Formula; Space group; System; experiment; Method; Remark; Result
TiNb3Ru4; P4/mmm; -; -; SevenNet-0 (machine-learned potential); -; "elastic tensor component C44 34.19 GPa; VRH Poisson's ratio 0.450; longitudinal sound velocity vl (polycrystalline) 5.234 km s⁻¹; polycrystalline transverse sound velocity 1.582 km s⁻¹; Debye temperature ΘD from the average sound velocity 213.9 K"
Ga3As2Sb; I-4m2; -; -; PET-MAD-S 1.6 (machine-learned potential); -; "elastic tensor component C44 47.76 GPa; VRH Poisson's ratio 0.236; calculated Vickers hardness (empirical relation) 5.619 GPa; longitudinal sound velocity vl (polycrystalline) 4.479 km s⁻¹; polycrystalline transverse sound velocity 2.632 km s⁻¹; Debye temperature ΘD from the average sound velocity 297.9 K"
NaAgHgTe2; P-4m2; -; -; DFT-PBEsol; doubtful; "elastic tensor component C44 13.67 GPa; VRH Poisson's ratio 0.354; longitudinal sound velocity vl (polycrystalline) 2.903 km s⁻¹; polycrystalline transverse sound velocity 1.379 km s⁻¹; Debye temperature ΘD from the average sound velocity 149.3 K"
Ge3C2Si; P63/mmc; -; -; PET-OMAD-S (machine-learned potential); -; "elastic tensor component C44 38.81 GPa; VRH Poisson's ratio 0.255; longitudinal sound velocity vl (polycrystalline) 5.489 km s⁻¹; polycrystalline transverse sound velocity 3.147 km s⁻¹; Debye temperature ΘD from the average sound velocity 445.4 K"
L12 TiZn3; -; -; -; DFT-PBEsol; -; "elastic tensor component C44 85.50 GPa; VRH Poisson's ratio 0.315; longitudinal sound velocity vl (polycrystalline) 5.044 km s⁻¹; polycrystalline transverse sound velocity 2.622 km s⁻¹; Debye temperature ΘD from the average sound velocity 359.6 K"
Hg2TeS; R-3m; on the lattice of Pb2TeS; -; DFT-PBE; -; elastic tensor component C44 -1.75 GPa
Ba2La2CuO6; I4/mmm; -; -; PET-OMat-S (machine-learned potential); -; elastic tensor component C44 37.03 GPa
In2Fe2CSe; P4mm; -; -; PET-OMat-S (machine-learned potential); -; elastic tensor component C44 10.81 GPa
rock-salt mercury sulfide; -; -; "HgS (cinnabar, P3121): longitudinal speed of sound = 2.4 km/s, transverse speed of sound = 1.27 km/s; HgS (phase not stated): Debye temperature = 152 K (calorimetric, extrapolated to 0 K)"; DFT-r2SCAN; -; "elastic tensor component C44 25.27 GPa; VRH Poisson's ratio 0.404; longitudinal sound velocity vl (polycrystalline) 3.280 km s⁻¹; polycrystalline transverse sound velocity 1.314 km s⁻¹; Debye temperature ΘD from the average sound velocity 160.2 K"
FeAu2Ni; P4/mmm; -; -; EAM (force field); not the ground state; elastic tensor component C44 64.70 GPa
SiTa; P63/mmc; -; -; SevenNet-l3i5 (machine-learned potential); doubtful: it relaxed to a cell whose proportions differ from the given one's by over 8%; "elastic tensor component C44 159.9 GPa; VRH Poisson's ratio 0.311; longitudinal sound velocity vl (polycrystalline) 5.187 km s⁻¹; polycrystalline transverse sound velocity 2.718 km s⁻¹; Debye temperature ΘD from the average sound velocity 355.9 K"
Ga2AsSb; P3m1; using the Al2AsSb cell parameters; -; PET-OMat-S+D3(BJ) (machine-learned potential); -; "elastic tensor component C44 24.01 GPa; VRH Poisson's ratio 0.276; longitudinal sound velocity vl (polycrystalline) 4.245 km s⁻¹; polycrystalline transverse sound velocity 2.361 km s⁻¹; Debye temperature ΘD from the average sound velocity 264.6 K"
IrCuAl6; P-6m2; -; -; PET-OMat-S (machine-learned potential); -; elastic tensor component C44 27.09 GPa
ZrPtS4; P3m1; -; -; MACE-MPA-0+D3(BJ) (machine-learned potential); -; "elastic tensor component C44 6.64 GPa; VRH Poisson's ratio 0.300"
Ga2PAs; P-4m2; on the lattice of In2PAs; -; GFN1-xTB (tight binding); -; "elastic tensor component C44 27.48 GPa; VRH Poisson's ratio 0.152; longitudinal sound velocity vl (polycrystalline) 4.039 km s⁻¹; polycrystalline transverse sound velocity 2.587 km s⁻¹; Debye temperature ΘD from the average sound velocity 281.2 K"
Ba2TiTaO6; P4/mmm; -; -; MACE-MPA-0 (machine-learned potential); -; elastic tensor component C44 88.33 GPa
Mg2CdHg3O6; R3; -; -; MACE-MPA-0 (machine-learned potential); -; elastic tensor component C44 12.31 GPa
HfSiC2; P3m1; -; -; PET-OMAD-S (machine-learned potential); -; "elastic tensor component C44 21.30 GPa; VRH Poisson's ratio 0.352"
CsSnI2Br perovskite; P4/mmm; -; -; MACE-MPA-0 (machine-learned potential); -; "elastic tensor component C44 5.05 GPa; VRH Poisson's ratio 0.302; longitudinal sound velocity vl (polycrystalline) 2.645 km s⁻¹; polycrystalline transverse sound velocity 1.409 km s⁻¹; Debye temperature ΘD from the average sound velocity 130.1 K"
Rb4SrSe2F2; P4/mmm; -; -; PET-MAD-S 1.6+D3(BJ) (machine-learned potential); -; elastic tensor component C44 9.07 GPa
Ag6InSn; P4/mmm; -; -; PET-OMAD-S (machine-learned potential); -; "elastic tensor component C44 30.03 GPa; VRH Poisson's ratio 0.405; longitudinal sound velocity vl (polycrystalline) 3.603 km s⁻¹; polycrystalline transverse sound velocity 1.437 km s⁻¹; Debye temperature ΘD from the average sound velocity 184.9 K"
rock-salt yttrium monosulfide; -; -; C44 = 30 GPa, Poisson's ratio = 0.284 (NaCl type, polycrystal), longitudinal speed of sound = 5794 m/s (NaCl type, polycrystal), transverse speed of sound = 3.18 km/s (from the elastic constants, on a single crystal), Debye temperature = 358 K (single crystal, calorimetric, low-temperature specific heat); DFT (LDA); -; "elastic tensor component C44 25.19 GPa; VRH Poisson's ratio 0.302; longitudinal sound velocity vl (polycrystalline) 5.995 km s⁻¹; polycrystalline transverse sound velocity 3.191 km s⁻¹; Debye temperature ΘD from the average sound velocity 393.0 K"
Ba2PbSnF8; P4mm; -; -; PET-MAD-S 1.6+D3(BJ) (machine-learned potential); -; elastic tensor component C44 19.13 GPa
InGa3N3As; P3m1; -; -; PET-OMat-S (machine-learned potential); -; "elastic tensor component C44 50.45 GPa; VRH Poisson's ratio 0.289; calculated Vickers hardness (empirical relation) 7.958 GPa; longitudinal sound velocity vl (polycrystalline) 5.472 km s⁻¹; polycrystalline transverse sound velocity 2.981 km s⁻¹; Debye temperature ΘD from the average sound velocity 397.6 K"
Cd3SSeTe; P3m1; -; -; DFT-PBE; doubtful; "elastic tensor component C44 12.27 GPa; VRH Poisson's ratio 0.362; longitudinal sound velocity vl (polycrystalline) 3.393 km s⁻¹; polycrystalline transverse sound velocity 1.579 km s⁻¹; Debye temperature ΘD from the average sound velocity 169.4 K"
lead zirconate (PbZrO3); P4mm; using the PbTiO3 cell parameters; -; DFT-PBEsol; -; "elastic tensor component C44 48.99 GPa; VRH Poisson's ratio 0.363; longitudinal sound velocity vl (polycrystalline) 5.779 km s⁻¹; polycrystalline transverse sound velocity 2.681 km s⁻¹; Debye temperature ΘD from the average sound velocity 386.4 K"
Cu; Fm-3m; -; C44 = 75 GPa (from elastic measurements), Poisson's ratio = 0.33 (polycrystal, cast), longitudinal speed of sound = 4660 m/s (sheet, grade M-1, acoustic wave velocities), transverse speed of sound = 2.33 km/s (polycrystal), Debye temperature = 310 K (fcc, X-ray diffraction); DFT-PBE; -; "elastic tensor component C44 74.72 GPa; VRH Poisson's ratio 0.341; longitudinal sound velocity vl (polycrystalline) 4.797 km s⁻¹; polycrystalline transverse sound velocity 2.358 km s⁻¹; Debye temperature ΘD from the average sound velocity 342.7 K"
hexagonal-diamond germanium; P63/mmc; -; "Ge (Fd-3m): Poisson's ratio = 0.278 (close to -s12/s11, cube-axis value), longitudinal speed of sound = 5400 m/s, or 5.4 km/s, transverse speed of sound = 3.18 km/s (298 K, quasi-isotropic); Ge (diamond, Fd-3m): Knoop hardness = 780 kgf/mm² (300 K); Ge (phase not stated): Debye temperature = 374 K (listed as high-temperature value)"; PET-MAD-S 1.6 (machine-learned potential); -; "elastic tensor component C44 30.96 GPa; VRH Poisson's ratio 0.237; calculated Vickers hardness (empirical relation) 5.742 GPa; longitudinal sound velocity vl (polycrystalline) 4.590 km s⁻¹; polycrystalline transverse sound velocity 2.695 km s⁻¹; Debye temperature ΘD from the average sound velocity 312.6 K"
manganese ditelluride (MnTe2); Pa-3; using the RuTe2 cell parameters; unstrained MnTe2 (Pa-3): ordered moment = 4.28 μB (for Mn, at 4 K); DFT-PBE; -; "elastic tensor component C44 32.43 GPa; largest local magnetic moment (spin contribution) 2.874 μB; VRH Poisson's ratio 0.030; longitudinal sound velocity vl (polycrystalline) 3.252 km s⁻¹; polycrystalline transverse sound velocity 2.264 km s⁻¹; Debye temperature ΘD from the average sound velocity 259.4 K"
CrCoSeTe; P3m1; -; -; MACE-MPA-0 (machine-learned potential); -; "elastic tensor component C44 29.44 GPa; VRH Poisson's ratio 0.344; longitudinal sound velocity vl (polycrystalline) 3.900 km s⁻¹; polycrystalline transverse sound velocity 1.901 km s⁻¹; Debye temperature ΘD from the average sound velocity 241.5 K"
Al2NP; P3m1; -; -; PET-OMAD-S (machine-learned potential); -; elastic tensor component C44 36.40 GPa
TaCoRe; P3m1; -; -; MACE-MPA-0 (machine-learned potential); -; "elastic tensor component C44 55.76 GPa; VRH Poisson's ratio 0.390; longitudinal sound velocity vl (polycrystalline) 4.515 km s⁻¹; polycrystalline transverse sound velocity 1.918 km s⁻¹; Debye temperature ΘD from the average sound velocity 262.6 K"